Within GGA-PBEsol, CuYSi (space group P4/nmm) (at 1.5 GPa) is found to have a volume of 17.6 Å³/atom. When CuYSi (P63/mmc) at ambient pressure is measured, the volume is 18.49 Å³/atom (diffraction).